Crystal, Symmetry, System, Theory, Remark, Result, lab value
CdZnSeTe, R3m, +0.8% biaxial strain in the (10-10) plane, SCAN+rVV10, -, total energy per atom referenced to zero strain 0.825 meV atom⁻¹; half-trace of the in-plane stress tensor (compression negative) 0.746 GPa, -
monoclinic Hf2SiGe3N8, C2/m, -, HSE, doubtful: it includes the strain energy of another functional's geometry, mixing enthalpy with respect to R-3m Si3Ge3N8 and R-3m Hf3Ge3N8 110.5 meV atom⁻¹, -
rhombohedral Be4Zn4S5Se3, R3m, -, DFT-LDA, -, calculated bandgap energy 1.99 eV, -
rhombohedral NbTa2C2, R-3m, -, r2SCAN+SOC, -, average volume per atom 12.8 A^3/atom, -
tetragonal LiSr2AuO4, P4/mmm, -, HSE, -, calculated bandgap energy 2.93 eV, -
1T-VS2, P-3m1, -, r²SCAN, -, net magnetization 0.33 μ_B/atom, -
FeB-type HfSi, -, -, HSE, -, density of states within about 0.2 eV of the Fermi energy 0.166 states/eV per atom, -
trigonal Ba3P2O2Se6, P-3m1, +0.75% biaxial strain in the (0001) plane, DD-RSH-CAM+SOC, -, calculated bandgap energy 2.62 eV, -
BaZrN2, P4/nmm, at 4 GPa, HSE, -, calculated bandgap energy 2.02 eV, "BaZrN2 (P4/nmm) at ambient pressure: band gap = 1.97 eV (polycrystal, optical absorption edge)"
rhombohedral AgCuF6, R-3, -, rSCAN, doubtful: it includes the strain energy of another functional's geometry, ΔE_f -1.31 eV/atom, -
hexagonal FeGa2Si, P6_3/mmc, -, GGA-PBEsol, without LO-TO splitting, highest phonon wavenumber at q = 0 (without LO–TO splitting) 375 cm⁻¹, -
rhombohedral Ga3C, R-3m, -, GGA-PBEsol, without LO-TO splitting, highest phonon wavenumber at q = 0 (without LO–TO splitting) 403 cm⁻¹, -
tetragonal MgZr2Au, P4mm, -, r²SCAN, -, electron-phonon resistivity at 300 K 22.1 uOhm cm, -
tetragonal Lu2CrO6, I-42m, +4.5% shear strain between [110] and [001], GGA-PBEsol, without LO-TO splitting, highest phonon wavenumber at q = 0 (without LO–TO splitting) 967 cm⁻¹, -
trigonal Nb2W4Mo3, P-3m1, -, TM, -, density of states within about 0.2 eV of the Fermi energy 0.460 states/eV per atom, -
monoclinic VWSb4, Cm, -, GGA-PBEsol, -, θ_D^el 324.6 K, -
La2MgZnN, P4/mmm, -, GGA-PBEsol, -, lowest zone-centre optic mode frequency (negative when imaginary) 47.86 cm⁻¹, -
tetragonal ZnAlBO4, I-4, +1.6% biaxial strain in the (001) plane, vdW-DF3-opt1, -, average volume per atom 10.3 A^3/atom, -
TiCuZnIn, F-43m, -, MACE-MPA-0 (machine-learned potential), -, average volume per atom 15.9 A^3/atom, -
monoclinic SrNiSi2, C2/m, -, HSE, -, calculated bandgap energy 0.00 eV, -
orthorhombic SnHfSi2O8, Cmmm, -, GGA-PBEsol, -, lowest zone-centre optic mode frequency (negative when imaginary) 84.11 cm⁻¹; ⟨ε_∞⟩ 4.259; average κ_L at 300 K 14.66 W/m·K; orientation-averaged phonon thermal conductivity at 300 K for isotopically pure material 14.87 W/m·K; polarization-averaged long-wavelength refractive index 2.064, -
tetragonal Ba2V2Se2OF2, I4/mmm, -0.75% uniaxial strain along [100], GGA-PBEsol, not the ground state; doubtful: two programs disagree under PBEsol, net magnetization 0.02 μ_B/atom, -
trigonal HgSiAsH, P3m1, -, r2SCAN+rVV10, -, calculated lowest direct bandgap 2.169 eV, -
rhombohedral La4Hg3Ga, R-3m, -, vdW-DF3-opt2, -, ΔE_f -0.54 eV/atom, -